compound	space group	case	theory	remark	result	observed
ZnS	R3m	(11-20) surface, 9.6 Å film	DFT (PBE)	-	EA 3.69 eV	ZnS (zincblende, F-43m): electron affinity = 3.9 eV
SrSi (strontium monosilicide)	Cmcm	-	DFT-LDA	-	E_f -0.54 eV atom⁻¹	formation enthalpy = -103.4 kJ/mol (powder, 298 K, Knudsen effusion mass spectrometry and weight loss)
Si3C	P3m1	(11-20) facet, 5.1 Å film	r2SCAN meta-GGA	-	average nearest-neighbor distance ⟨dNN⟩ 1.961 Å; z_max − z_min of the slab's atomic positions 4.311 Å; minimum nearest-neighbour distance 1.785 Å	-
Sn4Si3GeO16	Immm	-	RPBE	doubtful: it includes the strain energy of another functional's geometry	energy relative to the composition-weighted average of SnGeO4 and SnSiO4 in their Cmmm forms 3.049 meV/atom	-
Mg4InSb	R-3m	(11-20) surface, 9.5 Å film	DFT (PBEsol)	-	surface energy 0.60 J m-2	-
c-boron nitride	-	(110) facet, 19.1 Å film	RPBE	-	EA 4.01 eV	BN (cubic, F-43m): electron affinity = -0.3 eV
orthorhombic PtSi	Pnma	(010) surface, 5.4 Å film	DFT (PBEsol)	-	surface energy 1.70 J m-2	-
Nb2TaCN2	I4mm	point defect P_N (next to 2 Nb and 4 Ta), 1 in 10	DFT (PBEsol)	-	density of electronic states g(E) within roughly 0.4 eV on either side of the Fermi level 0.412 states/eV per atom	-
Hg4ZnS5	R3m	(11-20) surface, 8.3 Å film	DFT (PBE)	-	average nearest-neighbor distance ⟨dNN⟩ 2.452 Å; z_max − z_min of the slab's atomic positions 6.801 Å; minimum nearest-neighbour distance 2.288 Å	-
CuIn5O8	F-43m	neutral O vacancy (next to 4 In), 28-atom cell	PBEsol+D3(BJ)	-	density of electronic states g(E) within roughly 0.4 eV on either side of the Fermi level 0.276 states/eV per atom	-
HfWO5	Pmma	neutral point defect v_O (site 4 of 4), 28-atom cell	r2SCAN meta-GGA	doubtful	total magnetization of the cell 0.165 μB; highest spin magnetic moment among all atomic sites 0.041 μB	-
ordered GaP0.2As0.8	R3m	-	PET-OMAD-S+D3(BJ) (machine-learned potential)	-	average volume per atom 21.5 Å3/atom	-